Calculated properties

PBEsol gives a nanosheet of SeTeV (ε = +3% along the shortest lattice translation, zero transverse strain) an ionization energy of 5.39 eV.

optB88-vdW gives AgAuMg2 (P4/mmm) a total density of states (TDOS) at E_F of 0.272 states/eV per atom and a Fermi-surface average of v_F of 12.22 10⁵ m/s.

SevenNet-l3i5 (machine-learned potential) gives Mg3Zn4O7 (R3m) (R3m order with 29% unlike pairs) a c44 of 36.03 GPa, a Hill-averaged Poisson ratio of 0.348, a polycrystalline longitudinal sound velocity of 6.483 km/s, a polycrystalline transverse sound velocity of 3.133 km/s and a Debye temperature from elastic constants of 453.7 K.

MACE-MPA-0 (machine-learned potential) predicts that Zr5CuPb3 (P63/mcm) (-0.5% biaxial strain in the (0001) plane) has an atomic volume of 22.2 Å^3/atom.

PBE gives CrO2Ti (P-3m1) a theoretical energy gap of 0.00 eV.

LDA predicts that MoSSeTe2W (P3m1) (+0.8% uniaxial strain parallel to [11-20]) (remark: doubtful) has a m_e* of 0.90 m_e.

MACE-MPA-0 (machine-learned potential) predicts that CdS2Sn (P4/mmm) has a formation energy per atom of -0.43 eV atom⁻¹.

PBE predicts that AlF6LiMg (P-31c) has a formation energy per atom of -3.42 eV atom⁻¹.

PBEsol predicts that CaO2Zn (R3m) has a formation energy per atom of -2.07 eV atom⁻¹.

SevenNet-0 (machine-learned potential) gives CsCl-type LaZn (Pm-3m) a bulk modulus K of 50 GPa.

LDA predicts that GaAl3N4 (Pm) (+0.75% biaxial strain in the (001) plane) has a theoretical min. direct gap of 3.509 eV. Measurements on GaAl3N4 (alloy, P63mc) find a band gap of 5.2 eV (film, doped, 295 K, photoluminescence).

GFN1-xTB (tight binding) gives Co3PdSi4 (R3) a G_Hill of 55.27 GPa, a Young's modulus E in the Hill approximation of 149.0 GPa, a c11 of 244.1 GPa, a c12 of 136.0 GPa, a c13 of 126.4 GPa and a c33 of 211.3 GPa.

WC predicts that O2Rh (P4_2/mnm) has a N(E) within ~0.2 eV of E_F of 0.596 states/eV per atom.

LDA gives Mo2ReSe8W (P-6m2) (+2% isotropic strain within the (0001) plane) (remark: doubtful) a spin polarisation in the vicinity of the Fermi level of 13.34 %.

LDA predicts that NbV (Pm-3m) (cell parameters taken from NbW) (remark: doubtful) has a magnetization M of 0.00 μB/atom.

PBEsol gives CoF6K2Mn (P4/mmm) (remark: not the ground state) a bulk modulus K of 74 GPa.

PBEsol gives RuCo3Si4 (R3) (+4.5% shear strain between [0001] and [1-100]) a magnetization M of 0.10 μB/atom.

r2SCAN predicts that AgIn2Sr (P4/mmm) (remark: doubtful: it includes the strain energy of another functional's geometry) has a formation energy per atom of -0.29 eV atom⁻¹.

PBE predicts that C2SiW (P6_3mc) (uniaxial [0001] strain of -4.5%, laterally clamped) has an average nearest-neighbor distance of 1.909 Å, a distance from silicon to the closest atom in its first coordination shell of 1.864 Å and a longest center-to-vertex distance in the Si coordination polyhedron of 1.889 Å.

LDA predicts that GaInN2 (P3m1) has a theoretical min. direct gap of 0.349 eV. Experiment gives In0.5Ga0.5N (alloy, wurtzite, P63mc) a band gap of 1.75 eV (film, 295 K, optical absorption).

r2SCAN gives HfZrSi3 (Cc) (-3.6% biaxial strain in the (001) plane) a theoretical energy gap of 0.00 eV.

PBE predicts that AlGaInN3 (P3m1) has a theoretical energy gap of 1.25 eV.

MS2 gives t-Te (remark: without LO-TO splitting) a highest Γ-point phonon frequency of 133 cm^-1. Experiment gives it a highest zone-centre phonon of 140 cm⁻¹ (trigonal, 300 K, Raman scattering).

PBEsol gives CdP4STi4 (I4/mmm) (8 GPa) an a of 8.350 Å, a cell parameter along the c axis of 4.885 Å, a density of 4.483 g/cc, an average nearest-neighbor distance of 2.371 Å, a distance from sulfur to the closest atom in its first coordination shell of 2.443 Å and a longest center-to-vertex distance in the S coordination polyhedron of 2.529 Å.

MACE-MPA-0 (machine-learned potential) gives O8TiZr3 (Pmmm) a formation energy per atom of -3.30 eV atom⁻¹.

PBE gives RuCo7 (Cmm2) a formation energy per atom of 0.08 eV atom⁻¹.

SCAN gives Pt2Se6Ti (P-3m1) (remark: doubtful: it includes the strain energy of another functional's geometry) a formation energy per atom of -0.73 eV atom⁻¹.

r2SCAN predicts that C4NbTa2Ti (P2/m) has a N(E) within ~0.2 eV of E_F of 0.308 states/eV per atom.

PET-OMAD-S (machine-learned potential) gives Ge5Si (Imm2) (+0.75% isotropic strain within the (001) plane) an energy relative to the unstrained structure of 0.885 meV per atom and a mean biaxial stress (tension positive) of 0.844 GPa.

PW91 predicts that GaLiSSe (I2_12_12_1) has a theoretical min. direct gap of 2.449 eV.

PBEsol predicts that NbNi3 (Pmmn) (+1.5% biaxial strain in the (001) plane) has an atomic volume of 12.1 Å^3/atom. When unstrained NbNi3 (Pmmn) is measured, the volume is 12.44 Å³/atom (diffraction).

MACE-MPA-0 (machine-learned potential) gives CdMg3O4 (C2/m) (remark: without LO-TO splitting) a highest Γ-point phonon frequency of 528 cm^-1.